Calculated properties

DFT-PBEsol predicts that the Cs-Be-Bi compound Cs₄BeBi₂ (R3̄m, no. 166) has a volume of 50.3 Å³ per atom. hybrid DFT (HSE06) gives AgZrRuRh (F-43m) a volume of 16.2 Å³ per atom. MACE-MPA-0 (machine-learned potential) predicts that the Mg-La-Al compound MgLaAl₂ (P4/mmm, no. 123) (remark: without LO-TO splitting) has a highest zone-center phonon frequency of 226 cm⁻¹. r²SCAN+SOC gives Zr₂C (dizirconium carbide) (P3̄m1, no. 164) a density of states within about 0.2 eV of the Fermi level of 0.605 states/eV per atom. DFT-PBEsol gives ScGa4AlP6 (P3m1) a formation energy of -0.50 eV per atom. DFT-PBEsol gives Nb2TiAu2 (I4/mmm) (on the lattice of Nb2VAu2) a resistivity times mean free path, ρλ (along c) of 17.77 10⁻¹⁶ Ω m². DFT (r2SCAN) gives LiO (lithium peroxide) (P6̄2m, no. 189) a volume of 8.0 Å³ per atom. Experiment gives LiO (P63/mmc) a volume of 8.37 Å³/atom (diffraction). MACE-MPA-0 (machine-learned potential) predicts that yttrium zirconium indium oxide (Y₂ZrInO) (P4/mmm, no. 123) (remark: without LO-TO splitting) has a highest zone-center phonon frequency of 359 cm⁻¹.